Computed values

LiHgB3O6 in C2/m was studied in HSE06 hybrid DFT, where its mean atomic volume equals 14.5 Å^3/atom. Within r2SCAN meta-GGA, half-Heusler ScAuSn in F-43m, no. 216 is found to have a mean atomic volume of 22.5 Å^3/atom. When ScAuSn (F-43m) is measured, the volume is 22.04 Å³/atom (diffraction).